- Ag2CuNTe4 in P-42c, tetragonal: r²SCAN volume 25 A^3/atom
- N5RuZr5 in C2/m, monoclinic, +1.5% uniaxial strain along [100]: SevenNet-l3i5 (machine-learned potential) volume 13 A^3/atom
- CdCoSc3 in P63/mmc, hexagonal: r²SCAN volume 21 A^3/atom
- C22H14N2O2S in C2/c, monoclinic, +1.6% biaxial strain in the (100) plane: rVV10 volume 11 A^3/atom; vs observed: unstrained C22H14N2O2S (C2/c): volume 10.67 Å³/atom (293 K, diffraction)
- Sr3TiPbO7 in I4mm: r²SCAN volume 14 A^3/atom
- Co4N in Pm-3m, cubic: revTPSS volume 10 A^3/atom
- 1T-HfSe2 in P-3m1, +1.5% uniaxial strain along [0001]: HSE06+D3 volume 26 A^3/atom
- beta-cristobalite O2Si in Fd-3m, cubic: non-SCC DFTB (tight binding) volume 16 A^3/atom; vs observed: volume 15.04 Å³/atom (diffraction)
- C12H16CdN2Se8 in C2/m: rVV10 volume 15 A^3/atom
- NaIn4I5 in R-3m, +3.6% biaxial strain in the (0001) plane: PBEsol volume 39 A^3/atom
- Hg3Pb4S3Se4 in R3m, rhombohedral: PBEsol volume 25 A^3/atom
- Mg2Pb2SSe3 in P3m1, trigonal: PBEsol volume 30 A^3/atom